DFT results

Within DFT-PBEsol, cubic niobium (Im-3m) is found to have a cell volume per atom of 17.5 Å^3/atom. Measurements on it find a volume of 18.07 Å³/atom (diffraction).
Within PET-OMat-S (machine-learned potential), orthorhombic PtNi2GeSi2 (Pmm2) (at 16 GPa) is found to have a cell volume per atom of 12.3 Å^3/atom.
Within DFT-PBEsol, tetragonal Hf2AgCd (P4mm) is found to have a cell volume per atom of 19.9 Å^3/atom.
Within DFT-PBEsol, trigonal magnesium silicon nitride (P3m1) is found to have a cell volume per atom of 10.9 Å^3/atom.
Within DFT-r2SCAN, monoclinic Si2GeSb4 (P2_1/m) is found to have a cell volume per atom of 32.6 Å^3/atom.
tetragonal Fe6CoNi5 (P4/mmm) (+2% equibiaxial strain in (001)) was studied in MACE-MPA-0 (machine-learned potential), where its cell volume per atom equals 11.6 Å^3/atom.
orthorhombic RbMgHBr2 (Pmmm) was studied in MACE-MPA-0 (machine-learned potential), where its cell volume per atom equals 25.2 Å^3/atom.
orthorhombic H2MnFeO4 (Pmc2_1) (-0.5% [010] uniaxial strain) was studied in DFT-r2SCAN, where its cell volume per atom equals 8.4 Å^3/atom.
orthorhombic ordered VW0.5Mo0.5S4 (Pmm2) (+0.75% equibiaxial strain in (010)) was studied in DFT (LDA), where its cell volume per atom equals 16.6 Å^3/atom.
monoclinic ordered Mg0.5Zn0.5Al2O4 (Cm) (+1.5% equibiaxial strain in (001)) was studied in DFT-r2SCAN, where its cell volume per atom equals 9.9 Å^3/atom.
Within DFT-PBEsol, alpha-cristobalite-like CO2 (P41212) is found to have a cell volume per atom of 7.6 Å^3/atom. In the lab, CO2 (Pa-3) shows a volume of 14.82 Å³/atom (150 K, diffraction).
AgAl3 (P4/mmm) (-3% biaxial strain in the (001) plane) was studied in DFT-PBEsol, where its cell volume per atom equals 15.6 Å^3/atom.
Within DFT (LDA), orthorhombic CaTaNb2O6 (Amm2) is found to have a cell volume per atom of 12.1 Å^3/atom.
trigonal ordered Ge0.625Si0.375 (P3m1) (-0.5% [11-20] uniaxial strain) was studied in PET-OMAD-S (machine-learned potential), where its cell volume per atom equals 21.5 Å^3/atom.
hexagonal NiPd (P-6m2) was studied in DFT-PBEsol, where its cell volume per atom equals 12.8 Å^3/atom.
monoclinic ordered In0.5Ga0.25Al0.25Sb (Pm) was studied in DFT-PBEsol, where its cell volume per atom equals 31.5 Å^3/atom.
Within DFT-PBE, diamond-cubic germanium (Fd-3m) is found to have a cell volume per atom of 24.0 Å^3/atom. Measurements on it find a volume of 22.64 Å³/atom (298 K, diffraction).
Within PBE+D3(BJ), In (I4/mmm) (+3.6% biaxial strain in the (001) plane) is found to have a cell volume per atom of 26.7 Å^3/atom. When unstrained In (I4/mmm) is measured, the volume is 26.14 Å³/atom (diffraction).
monoclinic ordered Al0.5In0.5N (C2/m) was studied in DFT-PBEsol, where its cell volume per atom equals 10.6 Å^3/atom.
Within PET-OMat-S (machine-learned potential), orthorhombic Ni5AuZn6 (Pmmm) (-1% [100] uniaxial strain) is found to have a cell volume per atom of 12.7 Å^3/atom.
Within Stillinger-Weber (force field), 24R-zinc sulfide (R3m) is found to have a cell volume per atom of 19.7 Å^3/atom. Experimentally, ZnS (8-layer polytype, P63mc) has a volume of 19.71 Å³/atom (diffraction).
Within MACE-MPA-0 (machine-learned potential), sibirskite (CaHBO3) (+2% equibiaxial strain in (001)) is found to have a cell volume per atom of 11.1 Å^3/atom. When unstrained CaHBO3 (P21/c) is measured, the volume is 10.61 Å³/atom (diffraction).
orthorhombic CdInGaSe4 (P222) was studied in DFT-r2SCAN, where its cell volume per atom equals 27.7 Å^3/atom.
monoclinic InAl3AsBi3 (Cm) was studied in DFT-PBEsol, where its cell volume per atom equals 30.7 Å^3/atom.
Within DFT (LDA), NbWSe3Te (P3m1) is found to have a cell volume per atom of 21.1 Å^3/atom.
tetragonal Sr2HfNbO6 (P4/mmm) was studied in BLYP, where its cell volume per atom equals 14.3 Å^3/atom.
Within DFT-PBE, rhombohedral ordered Hf0.5Zr0.5NiSn (R3m) (+2% [0001] uniaxial strain) is found to have a cell volume per atom of 19.4 Å^3/atom.
alpha-aluminum hydride (-1% [0001] uniaxial strain) was studied in DFT-r2SCAN, where its cell volume per atom equals 8.2 Å^3/atom. Experiment gives unstrained AlH3 (Pnnm) a volume of 9.52 Å³/atom (293 K, diffraction).
orthorhombic Ca3ZnO4 (Imm2) was studied in SCAN, where its cell volume per atom equals 15.1 Å^3/atom.
Within DFT (LDA), NbNiSi (F-43m) (-0.75% biaxial strain in the (111) plane) is found to have a cell volume per atom of 14.3 Å^3/atom.
cubic MnAuSb (F-43m) was studied in MACE-MPA-0 (machine-learned potential) (remark: not the ground state), where its cell volume per atom equals 22.5 Å^3/atom. Measurements on MnAuSb (F-43m) find a volume of 21.58 Å³/atom (diffraction).
rhombohedral PbCdSe2 (R-3m) was studied in DFT-PBE, where its cell volume per atom equals 26.7 Å^3/atom.